DFT results

trigonal Na2SnF6 (sodium hexafluorostannate(IV)) (P-31m) / hybrid DFT (HSE06) / computed largest energy gap near the Fermi level 7.729 eV / computed HOMO-LUMO gap 7.729 eV
orthorhombic Mg2SiO4 (dimagnesium silicate) (Cmc21), W substituting for Si, site fraction 1/10 / hybrid DFT (HSE06) (remark: doubtful: the run may have ended in a false, metastable or unconverged electronic or spin state) / computed largest energy gap near the Fermi level 2.141 eV / computed HOMO-LUMO gap 2.050 eV / total spin moment ms of the cell 2 Bohr magnetons [observed: undoped Mg2SiO4 (forsterite, Pnma): band gap 8.7 eV (300 K, normal-incidence specular reflectance)]
orthorhombic NbVO5 (Pnma) / mTASK / computed largest energy gap near the Fermi level 2.853 eV / computed HOMO-LUMO gap 2.853 eV
NaAlPO4F (C2/c), Ge substituting for P, 1 in 4 / DD-r2SCANH / computed largest energy gap near the Fermi level 5.536 eV / computed HOMO-LUMO gap 3.852 eV / total spin moment ms of the cell 1 Bohr magnetons / highest spin moment of any atom 0.439 Bohr magnetons
orthorhombic In2Ga2P3As (Amm2), Si substituting for In, site fraction 1/8 / DFT (PBEsol) / computed largest energy gap near the Fermi level 0.561 eV / computed HOMO-LUMO gap 0.000 eV
cubic Hf16AgAu15In16 (I-43m) / PBE0 / computed largest energy gap near the Fermi level 1.203 eV / computed HOMO-LUMO gap 1.203 eV
monoclinic TiPtS3Se (Cm), neutral vacancy on the S sublattice (site 2 of 3), calculated in a cell of 36 atoms / HSE06+D3(BJ) / computed largest energy gap near the Fermi level 1.141 eV / computed HOMO-LUMO gap 1.141 eV
rhombohedral CdCN2 (cadmium carbodiimide) (R-3m) / HSE12 / computed largest energy gap near the Fermi level 4.065 eV / computed HOMO-LUMO gap 4.065 eV
CaTlTeI, S substituting for I in a sheet, 1 in 9 / hybrid DFT (HSE06) / computed largest energy gap near the Fermi level 2.211 eV / computed HOMO-LUMO gap 0.700 eV / total spin moment ms of the cell 1 Bohr magnetons / highest spin moment of any atom 0.587 Bohr magnetons
AuPSe4 (P-1), Te substituting for Se (site 3 of 4), 1 in 24 / DD-r2SCANH / computed largest energy gap near the Fermi level 1.683 eV / computed HOMO-LUMO gap 1.683 eV
MgZn2Te3 (Cmc21), neutral Te vacancy (site 3 of 3), 24-atom cell / hybrid DFT (HSE06) / computed largest energy gap near the Fermi level 1.773 eV / computed HOMO-LUMO gap 1.773 eV
tetragonal Li2InGaSe4 (I-4), Si substituting for Ga, site fraction 1/5 / DFT (PBEsol) / computed largest energy gap near the Fermi level 1.808 eV / computed HOMO-LUMO gap 0.000 eV
rhombohedral In3GaAl3N7 (R3m), S substituting for N (site 3 of 7), site fraction 1/21 / DFT (PBEsol) / computed largest energy gap near the Fermi level 0.299 eV / computed HOMO-LUMO gap 0.000 eV
monoclinic Al2Te5 (C2/m), In substituting for Al, site fraction 1/10 / TASK / computed largest energy gap near the Fermi level 1.653 eV / computed HOMO-LUMO gap 1.653 eV
KLaO2 (P63/mmc), Au substituting for K, 1 in 8 / DFT (LDA) / computed largest energy gap near the Fermi level 3.213 eV / computed HOMO-LUMO gap 3.213 eV
orthorhombic HgZnTe2 (Pmn21), Bi substituting for Te (next to 3 Hg and 1 Zn), site fraction 1/16 / DFT (r2SCAN) / computed largest energy gap near the Fermi level 0.236 eV / computed HOMO-LUMO gap 0.000 eV
chalcopyrite CGSe (I-42d), Au substituting for Cu, site fraction 1/10 / r2SCAN0 / computed largest energy gap near the Fermi level 2.143 eV / computed HOMO-LUMO gap 2.143 eV [observed: undoped CuGaSe2 (I-42d): band gap 1.6 eV]
monoclinic ZnAs2 (zinc diarsenide) (P21/c), Al substituting for Zn (site 1 of 2), site fraction 1/16 / hybrid DFT (HSE06) / computed largest energy gap near the Fermi level 0.884 eV / computed HOMO-LUMO gap 0.000 eV [observed: undoped ZnAs2 (monoclinic, P21/c): band gap 1.05 eV (exciton optical spectroscopy)]
rhombohedral In7P4As3 (R3m), Sn substituting for In (site 1 of 7), site fraction 1/21 / r2SCAN-L / computed largest energy gap near the Fermi level 0.203 eV / computed HOMO-LUMO gap 0.000 eV
SnO2, Sb substituting for Sn in a sheet, 1 in 12 / hybrid DFT (HSE06) / computed largest energy gap near the Fermi level 3.551 eV / total spin moment ms of the cell 1 Bohr magnetons / highest spin moment of any atom 0.098 Bohr magnetons
monoclinic SrMn2F6 (C2/m), Cr substituting for Mn, site fraction 1/8 / DFT (PBEsol) (remark: not the ground state) / computed largest energy gap near the Fermi level 1.143 eV / computed HOMO-LUMO gap 1.143 eV
monoclinic PdTeO3 (P21/m), H substituting for O (3-fold site), site fraction 1/18 / HISS / computed largest energy gap near the Fermi level 1.816 eV / computed HOMO-LUMO gap 1.816 eV / total spin moment ms of the cell 1 Bohr magnetons / highest spin moment of any atom 0.408 Bohr magnetons
orthorhombic NaPdPS4 (Fmmm), neutral vacancy on the S sublattice, calculated in a cell of 28 atoms / DFT (r2SCAN) / computed largest energy gap near the Fermi level 1.313 eV / computed HOMO-LUMO gap 1.313 eV
In3Ga5N8 (Cm) / MS-PBEl / computed largest energy gap near the Fermi level 0.843 eV / computed HOMO-LUMO gap 0.843 eV